Calculations on monoclinic Zr2N2O in C2/m, No. 12 with DFT (PBEsol) yield a calculated band gap Eg of 1.52 eV.
Calculations on orthorhombic Na2MgZnSbAs in Pmm2, No. 25 with AM05 yield a calculated band gap Eg of 0.23 eV.
Calculations on tetragonal Nb2RuCu in P4/mmm, No. 123 with HISS yield a calculated band gap Eg of 0.00 eV.
With r2SCAN-L, we obtain for trigonal Rb2HfF6 in P-3m1, No. 164 a calculated band gap Eg of 7.68 eV.
With hybrid DFT (HSE06), we obtain for monoclinic TaNbSi3As in Cm, No. 8 (lattice parameters set to TaNbAsP3 values) a calculated band gap Eg of 0.00 eV.
With TASK, we obtain for rhombohedral BeZnSeTe in R3m, No. 160 (+3% uniaxial deformation along [1-100]) a calculated band gap Eg of 2.54 eV.
Calculations on trigonal PtNiSi in P3m1, No. 156 (+3.6% uniaxial deformation along [1-100]) with hybrid DFT (HSE06) yield a calculated band gap Eg of 0.00 eV. As measured, unstrained PtNiSi (P-62m) has a band gap of 0 eV (metallic, no gap).
With hybrid DFT (HSE06), we obtain for hexagonal BaLa in P-6m2, No. 187 (lattice parameters set to BaSr values) a calculated band gap Eg of 0.00 eV.
Calculations on trigonal LaPbSbO6 in P312, No. 149 (under an applied pressure of 10 GPa) with DD-r2SCANH yield a calculated band gap Eg of 5.03 eV.
Calculations on orthorhombic La4Pt2Zn3Ag3 in Fmm2, No. 42 with hybrid DFT (HSE06) yield a calculated band gap Eg of 0.00 eV.
Calculations on rhombohedral Mg2SeTe in R-3m, No. 166 (-0.5% uniaxial deformation along [1-100]) with DFT (r2SCAN) yield a calculated band gap Eg of 0.98 eV.
Calculations on wurtzite ZnO in P63mc, No. 186 (+2.4% (10-10) biaxial strain, out-of-plane dimension fixed) with DD-r2SCANH yield a calculated band gap Eg of 3.11 eV. In the lab, unstrained ZnO (P63mc) shows a band gap of 3.37 eV (300 K).
Calculations on tetragonal AlP in P42/mnm, No. 136 (-1.5% uniaxial deformation along [001]) with GW (G0W0@r2SCAN) yield a calculated band gap Eg of 2.79 eV. Measurements on unstrained AlP (zincblende, F-43m) find a band gap of 2.41 eV (300 K, indirect).
With DFT (LDA), we obtain for InAl4Sb5 in I-4 a calculated band gap Eg of 1.09 eV.
With HSE06+D3(BJ), we obtain for monoclinic Zr2SSe3 in Pm, No. 6 a calculated band gap Eg of 1.09 eV.
With DFT (PBEsol), we obtain for Y2OH4 in R-3m a calculated band gap Eg of 0.68 eV.
Calculations on orthorhombic CdSiPAs in I212121, No. 24 with hybrid DFT (HSE06) yield a calculated band gap Eg of 1.88 eV.
With DFT (r2SCAN), we obtain for PdAuO2 in R-3m a calculated band gap Eg of 0.00 eV.
With GW (G0W0@HSE06), we obtain for tetragonal LaNbO4 (-3% uniaxial deformation along [001]) a calculated band gap Eg of 6.35 eV. Experimentally, unstrained LaNbO4 (monoclinic fergusonite, C2/c) has a band gap of 4.35 eV (powder, UV-vis diffuse reflectance).
With mBEEF, we obtain for cubic ScPdAs in F-43m, No. 216 (lattice parameters set to ScPdSb values) a calculated band gap Eg of 0.00 eV.
Calculations on Au2GeSTe2 in P3m1 with hybrid DFT (HSE06) yield a calculated band gap Eg of 0.00 eV.
Calculations on trigonal MgCd2O3 in P-3m1, No. 164 (ε_biax = -1.5% in the (0001) plane) with hybrid DFT (HSE06) yield a calculated band gap Eg of 2.09 eV.
With hybrid DFT (HSE06), we obtain for tetragonal Ti3Cu4 in I4/mmm, No. 139 (+1% uniaxial deformation along [001]) a calculated band gap Eg of 0.00 eV.
Calculations on orthorhombic WP2 (shear strain of +6.75% between the [010] and [100] directions) with hybrid DFT (HSE06) yield a calculated band gap Eg of 0.00 eV. In experiments on unstrained WP2 (Cmc21), the band gap is 0 eV (a metal, no gap).